First-principles data

rev-vdW-DF2 run on CdI2-type iron(II) bromide, uniaxial strain ∥ [112̄0]: -0.5% finished: lattice constant a = 3.673 Å, lattice constant c = 6.222 Å, density = 4.942 g/cm³, mean distance to the nearest neighbour = 2.599 Å, shortest distance from Br to its first shell of neighbours = 2.599 Å, longest distance from Br to its first shell of neighbours = 2.604 Å; vs experiment: unstrained FeBr2 (CdI2 type, P-3m1): density 4.64 g/cm³; unstrained FeBr2 (CdI2-type, P-3m1): a = 3.776 Å